formula; space group; case; functional; remark; net moment [μB/atom]; experiment
Mn₂W; I4/mmm, #139; -; r²SCAN; -; 1.60; -
Mn₂NiPt₉; P3̄m1, #164; +0.8% biaxial strain in the (0001) plane; PBEsol; -; 0.78; -
B2 NiMn; -; +0.8% uniaxial strain along [110]; LDA; -; 2.16; -
MgFe₂O₃; C2/m, #12; at 4.5 GPa; r²SCAN+SOC; not the ground state; 0.00; -
Co4GeSi; P4/mmm; -; LDA; -; 0.12; -
MgMnPt₂; Pmmm, #47; +2.25% uniaxial strain along [110]; r²SCAN; -; 0.00; -
MnRu2As; Fm-3m; -; HSE06; -; 1.02; -
CrCoPt₂; P4/mmm, #123; -; MS-PBEl; -; 1.15; -
TaNiCo₂Cu₂; Imm2, #44; -; LDA; -; 0.19; -
SrRuTeO6; P312; at 20 GPa; optB88-vdW; -; 0.22; -
Sm₂CuAl; P4/mmm, #123; -; HSE06; -; 3.10; -
FeBiO₄; Cmmm, #65; -; HISS; -; 0.83; -
Fe₃Ge; Fm3̄m, #225; -; LDA; -; 1.17; saturation moment per atom = 1.323 μB (saturation magnetisation)
CaIrRhO6; P312; on the lattice of BaIrRhO6; PBEsol+SOC; doubtful; 0.13; -
SrCo₃Ga₂; P6/mmm, #191; -; r²SCAN; doubtful; 0.60; -
Fe4SbAs; Imma; -; N12; doubtful: it relaxed to a cell whose proportions differ from the given one's by over 8%; 1.01; -
NiGeO₃; R3c, #161; -; HLE16; not the ground state; 0.40; -
copper(II) selenite; P1̄, #2; -; rVV10; not the ground state; 0.20; CuSeO3 (Pnma): saturation moment per atom = 0.16 μB (powder, SQUID magnetometry in 1 T)
PtNi₂Ga; P4/mmm, #123; -; r²SCAN; -; 0.25; -
EuCa₃Zn₂; P4mm, #99; -; PBEsol; -; 1.19; -
Ti₄NbCo₅; P4/mmm, #123; -; MS-B86bl; -; 0.43; -
VS2; R3m; -2.4% uniaxial strain along [1-100]; r²SCAN+rVV10; -; 0.33; -
WMnO₄; Cmmm, #65; -; AM05; -; 0.00; -
Cu3InFe2S6; C2; -; LDA; not the ground state; 0.51; -